Calculated properties

Ca3SbCl3 [Pm-3m] by PBEsol → volume 29.2 Å³/atom
AlTi<sub>2</sub>N MAX phase by PET-OMAD-S (machine-learned potential) → volume 12.9 Å³/atom
wolframite-type scandium tantalate by PET-OMAD-S (machine-learned potential) → volume 11.6 Å³/atom
AgCuSn [R3m] by r2SCAN → volume 18.3 Å³/atom
cubic Na<sub>4</sub>IF<sub>3</sub> [Pm-3m] by PET-OMAD-S (machine-learned potential) → volume 20.0 Å³/atom
tetragonal AlSc<sub>2</sub>N<sub>3</sub> [I4/mmm] by LDA → volume 10.1 Å³/atom
SrGaSiH [P3m1] by PET-OMat-S (machine-learned potential) → volume 19.0 Å³/atom; vs expt.: volume = 19.00 Å³/atom (diffraction)
tetragonal lanthanum dicarbide [I4/mmm], at 12 GPa by PBEsol → volume 14.9 Å³/atom; vs expt.: LaC2 (I4/mmm) at ambient pressure: volume = 16.95 Å³/atom (diffraction)